Formula, Space group, System, experiment, Functional, Remark, Result
TiZrSi2, Pmc21, under uniaxial strain of +2% in the [100] direction, -, LDA, -, longest center-to-vertex distance in the Zr coordination polyhedron 2.824 Å; average transverse strain -0.554 %
ScYN2, P3m1, -, -, GW (G0W0@PBE), -, computed smallest valence-to-conduction band gap at the same k-point 2.849 eV
Mo2W5, Fmmm, "under uniaxial strain of +3.6% in the [010] direction, other dimensions fixed", -, r2SCAN, -, mean nearest-neighbour distance 2.737 Å; distance from tungsten to the closest atom in its first coordination shell 2.734 Å; longest center-to-vertex distance in the W coordination polyhedron 2.807 Å
iron monoxide, P42/mmc, constrained to the CuO lattice, "FeO (Fm-3m): ordered moment = 4.03 μB (for Fe, for the composition Fe₀.₉₉O, at 8 K, by neutron diffraction, on a powder)", r2SCAN, -, mean density of states in a window of roughly ±0.2 eV centred on EF 0.334 states/eV per atom; average vF 2.467 10⁵ m/s; spin polarization near the Fermi level -92.82 %; highest spin moment of any atom 3.684 μ_B
Al3B5C, Amm2, -, -, PBE, -, mean density of states in a window of roughly ±0.2 eV centred on EF 0.174 states/eV per atom
elemental cerium, Fm-3m, initial space group C2/m, -, PBEsol, -, E − E_fcc 3.50 meV per atom
NbTaAgLiO6, R3, -, -, r2SCAN, doubtful, mh* (harmonic average over directions) 2.001 m_e
Re2MnBa4O12, R-3m, -, -, PBE+U, -, highest spin moment of any atom 4.570 μ_B
BST 50/50, I4mm, under +5.4% shear between [100] and [001], -, rigid-ion Morse (force field), doubtful, strain energy Es 14.58 meV per atom; shear stress τ 6.944 GPa
vacancy-ordered double perovskite caesium hexachlorogermanate, -, -, -, PBE, -, εs 6.3
Al11In, Amm2, -, -, RPBE, -, mean density of states in a window of roughly ±0.4 eV centred on EF 0.404 states/eV per atom
Ga2In2SeTe3, Fmm2, (100) in-plane biaxial strain of +3%, -, r2SCAN, -, cell volume per atom 31.7 A^3/atom